DFT results

* YBaBS4 (#12), fixed BaBiBS4 cell: HSE theoretical energy band gap 2.79 eV
* delafossite AgAlO2 (R-3m), +0.75% uniaxial strain along [11-20]: HSE theoretical energy band gap 2.87 eV [measured: unstrained AgAlO2 (R-3m): optical gap 3.6 eV (powder, diffuse reflectance)]
* CO2-III (Cmce): PBEsol+D3(BJ) theoretical energy band gap 6.58 eV
* rock salt KBr (#225): evGW0@r²SCAN theoretical energy band gap 7.74 eV [measured: band gap 7.5 eV (NaCl structure, approximate value)]
* C10H8N2 (#14), 3 GPa: HSE06+D3 theoretical energy band gap 3.92 eV
* Ni2VSe6 (#12), fixed VNi2Te6 cell: HSE theoretical energy band gap 0.00 eV
* Sn2CdPbSe4 (#65): optB88-vdW theoretical energy band gap 0.00 eV
* Ni4Co (#139): HSE12s theoretical energy band gap 0.00 eV
* CdHgSeTe (#42): PBE0-1/3 theoretical energy band gap 1.54 eV
* C17H22B10 (#2): HSE06+D3 theoretical energy band gap 2.76 eV
* Ge2H4O2SSe (#7), 2 GPa: HSE06+D3 theoretical energy band gap 3.30 eV
* Au2SnBi (P-6m2), P-6m2 order with 50% unlike pairs: HSE theoretical energy band gap 0.00 eV
* AlYO3 (#62), ε_biax = +1% in the (100) plane: GGA-PBEsol theoretical energy band gap 5.60 eV
* C4H12Cl6O4Ta2 (P-1): DD-RSH-CAM theoretical energy band gap 6.47 eV
* Au5Mo (#10), ε_biax = -0.8% in the (001) plane: GGA-PBEsol theoretical energy band gap 0.00 eV
* HfTe5 (Cmcm), on the lattice of CrTe5: BEEF-vdW theoretical energy band gap 0.00 eV [measured: unstrained HfTe5 (Cmcm): band gap 0.03 eV (single crystal, Arrhenius fit of resistivity)]
* LiN3 (#166), under +3.38% shear between [0001] and [1-100]: GW (G0W0 from r²SCAN) theoretical energy band gap 7.02 eV
* Sn4Se3Te, two-dimensional structure, fixed Ge4Se3Te cell: GGA-PBEsol (remark: doubtful: the cells may differ in a second way, such as a distortion that only some of them made, so their differences needn't come from the stated change) theoretical energy band gap 0.20 eV
* In2H2FBr3 (P3m1): MVS theoretical energy band gap 1.71 eV
* AuAgCl6 (P312), +0.75% biaxial strain in the (0001) plane: rSCAN theoretical energy band gap 0.50 eV
* TiSi3O8 (Cmmm): DD-PBE0 theoretical energy band gap 4.03 eV
* Cd4Pd2GaAl (P-6m2), +2.4% biaxial strain in the (0001) plane, other dimensions held: r²SCAN+rVV10 theoretical energy band gap 0.00 eV
* TaYMgSrO6 (#216): sX-LDA theoretical energy band gap 4.46 eV
* NiCrSi (#62), up-up-down-down spin configuration: DFT-LDA theoretical energy band gap 0.00 eV
* Ti (Fm-3m): WC theoretical energy band gap 0.00 eV [measured: Ti (hexagonal): band gap 0 eV (a metal, no gap)]
* MoWLu2 (#99), ε_biax = -3% in the (100) plane: r²SCAN theoretical energy band gap 0.00 eV
* ScHfCoNi (F-43m), +2.25% shear strain between [001] and [110]: optB86b-vdW theoretical energy band gap 0.00 eV
* NiPtAg4Cu10 (Pm), +3% uniaxial strain along [001], other dimensions held: r²SCAN theoretical energy band gap 0.00 eV
* B3P2As (#156): HSE12 theoretical energy band gap 2.02 eV
* Pd3Ti (#59): MS0 theoretical energy band gap 0.00 eV
* TiHf3O8 (#47), 1.5 GPa: HSE theoretical energy band gap 3.10 eV
* C12H4N2S2 (#2): PBEsol+D3(BJ) theoretical energy band gap 0.40 eV